Na<sub>2</sub>PdPtP<sub>2</sub>S<sub>8</sub> [Fmmm, no. 69] | r2SCAN+D3(BJ)-ATM | relative permittivity ε<sub>r</sub> (electronic contribution, averaged over directions): 5.308 | zero-frequency electronic refractive index (directional average): 2.304
CaLa<sub>2</sub>Ir [R3m, no. 160] | PBEsol | lowest optical phonon frequency at Γ (imaginary shown as negative): 55.26 cm⁻¹
cadmium pyroniobate (Cd<sub>2</sub>Nb<sub>2</sub>O<sub>7</sub>) [Fd-3m, no. 227] | r2SCAN | lowest optical phonon frequency at Γ (imaginary shown as negative): -99.78 cm⁻¹ | relative permittivity ε<sub>r</sub> (electronic contribution, averaged over directions): 5.833 | zero-frequency electronic refractive index (directional average): 2.415 | birefringence Δn (n<sub>e</sub> − n<sub>o</sub>): 0.000
ordered In<sub>2</sub>CS<sub>0.5</sub>Se<sub>0.5</sub> [I-4, no. 82] | mBJ | hole conductivity effective mass (directional harmonic mean): 0.278 m_e
AgAl3Sb2Te2 [P-4m2] | r2SCAN | formation energy: -0.3 eV/atom
La4O [Pm-3m] | r2SCAN | atomic volume: 28 Å³ per atom
MgHg<sub>2</sub>Te<sub>3</sub> [Cmc2<sub>1</sub>, no. 36] | MACE-MPA-0 (machine-learned potential) | shear modulus (VRH average): 13.29 GPa | Young's modulus (Voigt–Reuss–Hill average): 35.29 GPa | isotropic Poisson ratio (VRH): 0.328 | longitudinal wave velocity of the polycrystalline aggregate: 2.900 km s⁻¹ | aggregate shear-wave velocity V<sub>S</sub>: 1.467 km s⁻¹ | Debye temperature from elastic wave velocities: 148.0 K
AlB2-type chromium diboride | MACE-MPA-0 (machine-learned potential) (remark: without LO-TO splitting) | highest-frequency Γ mode without LO–TO splitting: 917 cm⁻¹
Mg<sub>2</sub>LaAs<sub>2</sub> [P-3m1, no. 164] | HSE06 | B<sub>0</sub>: 66 GPa
SrAu2MgSn [I-4m2], on the lattice of SrAu2ZnSn | HSE06 | D(E) averaged from about 0.2 eV below to about 0.2 eV above E<sub>F</sub>: 0.427 states/eV per atom
Zn<sub>2</sub>SbBr [I-42d, no. 122] | optPBE-vdW | electron effective mass m*: 0.09 m_e
B<sub>2</sub>Al<sub>2</sub>NAsP<sub>2</sub> [C2, no. 5] | LDA | maximum zone-centre phonon frequency ω<sub>max</sub> of the modelled cell: 851.0 cm⁻¹
AlBN<sub>2</sub> [R3m, no. 160], under 20 GPa | DD-RSH-CAM | calculated electronic band gap: 5.1 eV
ScRhNiCu [F-43m, no. 216] | HSE06 | B<sub>0</sub>: 149 GPa
Pb<sub>2</sub>MgSSe<sub>2</sub> [Imm2, no. 44] | PBEsol (remark: without LO-TO splitting) | highest-frequency Γ mode without LO–TO splitting: 218 cm⁻¹
ordered AgSbSe<sub>0.5</sub>S<sub>2.5</sub> [Cm, no. 8] | MACE-MPA-0 (machine-learned potential) (remark: doubtful: the cell and its end members may not have kept one structure) | excess enthalpy over a mechanical mixture of Cmcm AgSbSe<sub>3</sub> and Cmcm AgSbS<sub>3</sub>: 2.298 meV/atom
BaZrN2 [P4/nmm] | HSE06 | calculated lowest direct bandgap: 2.095 eV; vs experimental value: smallest direct gap = 1.99 eV (298 K, diffuse reflectance)
δ-AuSn [P6<sub>3</sub>/mmc, no. 194], -2.4% equibiaxial strain in (0001) | r2SCAN | atomic volume: 22 Å³ per atom; vs experimental value: unstrained AuSn (P63/mmc): volume = 22.35 Å³/atom (diffraction)
blue gold (AuIn<sub>2</sub>), ε_[111] = -0.8%, uniaxial | HISS | D(E) averaged from about 0.2 eV below to about 0.2 eV above E<sub>F</sub>: 0.286 states/eV per atom | average v<sub>F</sub>: 14.26 10⁵ m/s | strain energy: 0.518 meV/atom | σ<sub>uniaxial</sub> (tensile > 0): -0.935 GPa
Hf3SSeTe4 [P3m1, trigonal] | rVV10 | B<sub>0</sub>: 31 GPa
body-centered cubic titanium | PBEsol+DMFT | largest screened d-shell local moment in the paramagnetic phase: 0.335 μB | largest instantaneous d-shell moment m<sub>inst</sub>: 1.717 μB | quasiparticle mass renormalization: 1.298
LuScV<sub>2</sub>O<sub>8</sub> [I-4, no. 82] | mTASK (remark: doubtful) | electron effective mass m*: 3.11 m_e
Ba2VS2Se2 [I4/mmm] | r2SCAN | formation energy: -1.8 eV/atom
CaRh2Zn2B [P4/mmm] | HISS | B<sub>0</sub>: 122 GPa